According to r²SCAN, Th3C [#164] has a shear modulus G of 41 GPa and a Young modulus of 98 GPa.
At the r²SCAN level, LaCuSb2 [P4/nmm] shows a shear modulus G of 28 GPa and a Young modulus of 73 GPa.
According to r²SCAN, ScNiBe [#63] has a shear modulus G of 59 GPa and a Young modulus of 152 GPa.
At the r2SCAN+U level, NiCrO4 [#63] shows a shear modulus G of 54 GPa and a Young modulus of 133 GPa.
At the r²SCAN level, 211 MAX phase Ta2AlC shows a shear modulus G of 129 GPa and a Young modulus of 321 GPa. In the lab, Ta2AlC (P63/mmc) shows a shear modulus of 121 GPa (polycrystal, experiment) and a Young's modulus of 292 GPa (polycrystal, experiment).
According to r2SCAN+rVV10, Sr2ZnBi2 [#59] has a shear modulus G of 21 GPa and a Young modulus of 52 GPa.
According to r²SCAN, LaIrO3 [#62] has a shear modulus G of 55 GPa and a Young modulus of 151 GPa.
According to r²SCAN, La2BiH3 [#164] has a shear modulus G of 34 GPa and a Young modulus of 86 GPa.